Calculated properties

We ran MACE-MPA-0 (machine-learned potential) on molybdenum (Mo) in P6₃/mmc, No. 194 and found that its V/N is 16 Å3/atom. In the lab, Mo (Im-3m) shows a volume of 15.57 Å³/atom (diffraction).

We ran PET-MAD-S 1.6 (machine-learned potential) on Sn₂HfSiO₈ in R3m, No. 160 (remark: without LO-TO splitting) and found that its ω_max(Γ) is 1093 1/cm.

We ran PW91 on CeN₂ in Fm-3m, No. 225 (at 6 GPa) and found that its density of electronic states g(E) within roughly 0.2 eV on either side of the Fermi level is 0.852 states/eV per atom and its average Fermi velocity is 3.847 10⁵ m/s.

We ran PW91 on Na2H2SbI in Pm (remark: doubtful: it includes the strain energy of another functional's geometry) and found that its formation energy per atom is -0.4 eV per atom.

We ran DFT (r2SCAN) on GeSi₇C₄ in P3m1, No. 156 and found that its density of electronic states g(E) within roughly 0.4 eV on either side of the Fermi level is 0.187 states/eV per atom.

We ran PET-OMat-S (machine-learned potential) on Zr3Ga2 in P4/mbm and found that its V/N is 20 Å3/atom. Experimentally, Zr3Ga2 (P4/mbm) has a volume of 19.94 Å³/atom (diffraction).

When copper metavanadate (CuV₂O₆) in C2/m, No. 12 is calculated with BLYP, the V/N is 13 Å3/atom.

When MgZn₂O₃ in R3, No. 146 (at 15 GPa) is calculated with DFT (PBEsol) (remark: without LO-TO splitting), the ω_max(Γ) is 652 1/cm.

We ran DFT (PBEsol) on MgZrTiO₅ in Amm2, No. 38 (+1.5% shear deformation between [100] and [010]) (remark: doubtful) and found that its average electron effective mass is 2.84 m₀.

When TiBiFe₂O₆ in R3, No. 146 is calculated with PET-OMat-S (machine-learned potential) (remark: not the ground state), the V/N is 12 Å3/atom.

We ran SevenNet-0 (machine-learned potential) on Mg₂SnSiAs₄ in I-4, No. 82 (remark: without LO-TO splitting) and found that its ω_max(Γ) is 330 1/cm.

When carbon dioxide (CO₂) in P6₂22, No. 180 (at 12 GPa) is calculated with DFT (PBEsol), the calculated direct gap Eg,dir is 6.606 eV.

We ran optB88-vdW on NiAs-type chromium monotelluride (+1% [11-20] uniaxial strain) and found that its density of electronic states g(E) within roughly 0.2 eV on either side of the Fermi level is 0.515 states/eV per atom, its average Fermi velocity is 3.685 10⁵ m/s, its degree of spin polarisation around EF is 51.26 % and its max. atomic spin moment ms is 3.670 μ_B. Experimentally, unstrained CrTe (NiAs type, P63/mmc) has an ordered moment of 2.45 μB (for Cr).

When GaAlNP in P3m1, No. 156 (ε_biax = +0.8% in the (0001) plane) is calculated with DFT (r2SCAN), the strain energy Es is 1.489 meV atom⁻¹ and the mean in-plane normal stress in the tension-positive convention is 1.939 GPa.

We ran DFT (r2SCAN) on Ni₂AgSn in Fm-3m, No. 225 and found that its V/N is 14 Å3/atom.

When zinc-blende cadmium sulfide in F-43m, No. 216 is calculated with DFT (LDA), the calculated band gap Eg is 0.9 eV. Measurements on it find a band gap of 2.42 eV (sphalerite, 298 K).

We ran DFT (r2SCAN) on B2 RuGa in Pm-3m, No. 221 and found that its bulk modulus B is 224 GPa.

We ran rev-vdW-DF2 on InScAsCl in R3m, No. 160 and found that its unit cell dimension a is 4.061 Å, its lattice constant c is 24.62 Å, its theoretical density is 3.828 g/cc, its mean nearest-neighbor separation is 2.634 Å, its minimum first-shell distance around As is 2.640 Å and its longest As–neighbour distance in the first coordination sphere is 2.640 Å.

When fluorite-type cobalt disilicide in Fm-3m, No. 225 (at 12 GPa) is calculated with DFT (PBE), the frequency of the lowest Γ-point optical mode (negative values denote imaginary frequencies) is 364.1 1/cm.

We ran DFT (PBEsol) on ScCu₂InO₄ in C2/m, No. 12 (uniaxial [001] strain of +1.5%, laterally clamped) (remark: doubtful) and found that its hole eff. mass (directional harmonic avg.) is 3.872 m₀.

When Pt in Fm-3m is calculated with DFT (PBE), the density of electronic states g(E) within roughly 0.2 eV on either side of the Fermi level is 1.879 states/eV per atom, the average Fermi velocity is 4.055 10⁵ m/s, the polycrystalline shear modulus in the Voigt-Reuss-Hill approximation is 54.94 GPa, the VRH-averaged elastic modulus E is 153.6 GPa, the elastic stiffness c11 is 309.3 GPa and the elastic stiffness c12 is 221.2 GPa. Experimentally, it has a shear modulus of 60.9 GPa (fcc), a Young's modulus of 171 GPa (fcc, 293 K, static), a C11 of 346.7 GPa (single crystal, 300 K) and a C12 of 245.8 GPa (single crystal, 300 K, inelastic X-ray scattering).

We ran DFT (PBEsol) on Ti₂CoCu in P4/mmm, No. 123 and found that its formation energy per atom is -0.2 eV per atom.

When TiW in Cmmm, No. 65 (ε_biax = +2% in the (001) plane) is calculated with EAM (force field), the strain energy Es is 15.30 meV atom⁻¹ and the mean in-plane normal stress in the tension-positive convention is 7.101 GPa.

We ran r²SCAN+SOC on InGaTe₂ in I222, No. 23 (ε_biax = -1% in the (010) plane) and found that its strain energy Es is 0.920 meV atom⁻¹ and its mean in-plane normal stress in the tension-positive convention is -0.496 GPa.